Calculated properties

With PBEsol+D3, we obtain for BaBi2Al2O7 [R32] (remark: doubtful) a hole eff. mass (directional harmonic avg.) of 1.709 m₀. With HSE06, we obtain for MnCuNi2Al4 [P4/mmm] (remark: doubtful: it includes the strain energy of another functional's geometry) an E_f of -0.42 eV per atom. With LDA, we obtain for HfZrPt12In2 [I4/mmm] an electronic density of states near the Fermi level (within about 0.4 eV) of 0.491 states/eV per atom. With r2SCAN, we obtain for TiNb4 [C2/m] (-1.6% uniaxial deformation along [100]) an a of 13.62 Å, a unit-cell edge length b of 4.649 Å, a lattice constant c of 2.832 Å, a density of 7.854 g/cc, an average nearest-neighbour interatomic distance of 2.803 Å and a shortest Ti nearest-neighbour distance of 2.832 Å. With DD-r2SCANH, we obtain for AlSnO3 [P-31m] a computed Eg^dir of 4.512 eV. Calculations on In2GaAl2P5 [I-4m2] with MACE-MPA-0 (machine-learned potential) yield a bulk modulus B0 of 83 GPa. With SevenNet-0 (machine-learned potential), we obtain for Cr3S4 [R-3] an elastic stiffness constant C44 of 29.56 GPa, a Hill-averaged Poisson ratio of 0.229, a longitudinal sound velocity vl (polycrystalline) of 4.406 km s⁻¹, a polycrystalline transverse sound velocity of 2.612 km s⁻¹ and a θD from elastic constants of 329.7 K. With Stillinger-Weber (force field), we obtain for wurtzite mercury sulfide [P63mc] an elastic stiffness constant C44 of 21.88 GPa, a Hill-averaged Poisson ratio of 0.342, a longitudinal sound velocity vl (polycrystalline) of 3.623 km s⁻¹, a polycrystalline transverse sound velocity of 1.775 km s⁻¹ and a θD from elastic constants of 202.7 K. Experiment gives HgS (cinnabar, P3121) a longitudinal speed of sound of 2.4 km/s and a transverse speed of sound of 1.27 km/s. Experiment gives HgS (phase not stated) a Debye temperature of 152 K (calorimetric, extrapolated to 0 K). Calculations on CrRh2Ge [I4/mmm] with PBEsol yield a magnetization M of 0.00 μ_B/atom. Calculations on LiTlO [C2/m] with r2SCAN+D3(BJ) yield an atomic volume of 15.9 Å³ per atom. Calculations on CoNi3Cu4 [I4/mmm] (at 15 GPa) with HSE06 yield an electronic density of states near the Fermi level (within about 0.2 eV) of 0.349 states/eV per atom, a spin polarization near the Fermi level of -39.11 % and a highest spin moment of any atom of 2.246 Bohr magnetons. Calculations on ZrPt5Ag2 [I4/mmm] with SevenNet-l3i5 (machine-learned potential) yield a frequency of the lowest Γ-point optical mode (negative values denote imaginary frequencies) of 67.62 cm-1. Calculations on zinc diarsenide (ZnAs2) [I4122] with HSE06 yield a computed Eg^dir of 1.490 eV. Experiment gives ZnAs2 (P21/c) a band gap of 0.92 eV. With LDA, we obtain for LuPt2Ni [P4/mmm] a computed Eg of 0.00 eV. With r2SCAN, we obtain for Ba3HfTi2O9 [Amm2] (-2.25% biaxial strain in the (010) plane, other dimensions held) an average nearest-neighbour interatomic distance of 2.093 Å, a shortest Hf nearest-neighbour distance of 2.027 Å and a longest Hf bond length in the first coordination shell of 2.059 Å. With MVS, we obtain for Gd2CrO6 [I-42m] (remark: doubtful) a CBM effective mass of 1.55 m₀. With SevenNet-0 (machine-learned potential), we obtain for Na4NpO5 [I4/m] an atomic volume of 13.7 Å³ per atom. When it is measured, the volume is 13.10 Å³/atom (298 K, diffraction). With LDA, we obtain for Li2PbMnCl6 [P-1] (spins 120° spiral) a magnetization M of 0.00 μ_B/atom. Calculations on AlPb2NbO6 [Amm2] with AM05 yield a hole eff. mass (directional harmonic avg.) of 0.488 m₀. Calculations on RuPt3Ni4Ge4 [P3m1] with PET-OMat-S (machine-learned potential) (remark: doubtful: it relaxed to a cell whose proportions differ from the given one's by over 8%) yield a bulk modulus B0 of 132 GPa. Calculations on InAlSe2 [R-3m] with optB88-vdW yield an elastic stiffness constant C33 of 86.56 GPa, an elastic stiffness constant C44 of 18.88 GPa, a Hill-averaged Poisson ratio of 0.292, a longitudinal sound velocity vl (polycrystalline) of 3.971 km s⁻¹, a polycrystalline transverse sound velocity of 2.151 km s⁻¹ and a θD from elastic constants of 245.1 K. With r2SCAN+D3(BJ), we obtain for niobium pentoxide (Nb2O5) [P-1] (at 16 GPa) a computed Eg of 2.56 eV. In the lab, Nb2O5 (phase not stated) at ambient pressure shows a band gap of 3.4 eV (approximate). Calculations on α-tungsten monoboride (+4.5% uniaxial deformation along [100]) with r2SCAN+rVV10 yield an atomic volume of 10.5 Å³ per atom. Experiment gives unstrained WB (I41/amd) a volume of 10.27 Å³/atom (diffraction). Calculations on AlPd2Cu [P4/mmm] with EAM (force field) (remark: doubtful: it relaxed to a cell whose proportions differ from the given one's by over 8%) yield an atomic volume of 14.6 Å³ per atom. Calculations on CuGe2Bi3 [Cc] (at 1 GPa) with r2SCAN yield an atomic volume of 30.2 Å³ per atom. With PET-OMat-S (machine-learned potential), we obtain for Fe5Co2Ni [Cmm2] (-1% uniaxial strain along [100]) a strain energy of 0.251 meV per atom and a uniaxial tensile stress (negative in compression) of -0.723 GPa. With MACE-MPA-0 (machine-learned potential), we obtain for MgZr8 [P6/mmm] an E_f of 0.05 eV per atom. Calculations on Ge3S2Te4 [P3m1] ((0001) plane strained biaxially by +1%) with r2SCAN+rVV10 yield a strain along the (0001) plane normal of -0.773 %. Calculations on Sc5AgSe8 [I-4] with r2SCAN yield an atomic volume of 23.7 Å³ per atom. With r2SCAN, we obtain for FeCo9Zn2 [P4/mmm] an electronic density of states near the Fermi level (within about 0.4 eV) of 0.780 states/eV per atom, a spin polarization near the Fermi level of -71.37 % and a highest spin moment of any atom of 2.810 Bohr magnetons. With PET-OMat-S (machine-learned potential), we obtain for MnCo6Ga6 [Immm] an atomic volume of 13.1 Å³ per atom. Calculations on SO3 [P21/c] (+2% uniaxial strain along [001], other dimensions held) with r2SCAN+D3(BJ) yield a computed Eg^dir of 6.255 eV.